With optB88-vdW, we obtain for the (100) surface of CoPdGe (P4/nmm) (3.6 Å film) a net magnetization of 0.44 μB/atom.
With HSE06+D3(BJ), we obtain for the (11-20) surface of TlAlPAs (P3m1) (8.2 Å film) an electron affinity of 3.94 eV.
With PET-MAD-S 1.6 (machine-learned potential), we obtain for InAlN$_{2}$(11-20) (P3m1) (8.3 Å thick film) a surface energy per unit area of 1.56 J/m^2.
Calculations on Se$_{\mathrm{S}}^{×}$ (site 5 of 5) in Mo$_{4}$S$_{5}$Se$_{3}$ (P3m1) (36-site supercell, all Δμ = 0 relative to the elemental phases) with PET-OMAD-S+D3(BJ) (machine-learned potential) yield a defect formation energy of 0.58 eV.
Calculations on PdAg$_{2}$(100) (C2/m) (4.6 Å thick film) with EAM (force field) yield a surface energy per unit area of 1.07 J/m^2.
With PET-OMAD-S (machine-learned potential), we obtain for trigonal Te (P3$_{1}$21) a mean atomic volume of 31.8 Å³/atom. Experiment gives it a volume of 33.77 Å³/atom (diffraction).
Calculations on Sr$_{\mathrm{Ba}}$ in BaHgPb (C2/m) (x_Sr = 25%) with DFT-PBE yield a DOS near E$_{F}$ (about ±0.4 eV) of 0.356 states/eV per atom.
Calculations on Rb$_{3}$TaO$_{8}$ (I-42m) with DFT-PBEsol yield a mean clamped-ion dielectric constant of 2.787, a direction-averaged n(0) of 1.669 and a birefringence Δn (n$_{e}$ − n$_{o}$) of 0.007.
With DFT (LDA), we obtain for v$_{\mathrm{Sb}}^{×}$ in GaSb (I-4m2) (32-site supercell, μ_Ga at the Ga-rich limit) (remark: doubtful: it includes the strain energy of another functional's geometry) a defect formation energy of 1.41 eV.
Calculations on CaPtGa(010) (Pnma) (4.4 Å thick film) with DFT-r2SCAN yield a surface energy per unit area of 0.96 J/m^2.
With DFT-PBE, we obtain for GeSi2N4 (Pm) (remark: doubtful: it includes the strain energy of another functional's geometry) a ΔH$_{f}$ of -0.67 eV/atom.
Calculations on W$_{\mathrm{Hf}}^{×}$ in HfWO$_{5}$ (Pmc2$_{1}$) (28-atom simulation cell) with DFT-PBEsol yield an avg. 1NN radial relaxation around the defect (+ outward, − inward) of -0.113 angstrom and a maximum displacement of a host atom from its unrelaxed position of 0.163 angstrom.